C15H13Cl4N3Zn (Imm2): theory against experiment

Volume: calculated: r2SCAN+rVV10 12.07 Å³/atom | experiment: 12.54 Å³/atom (293 K, diffraction)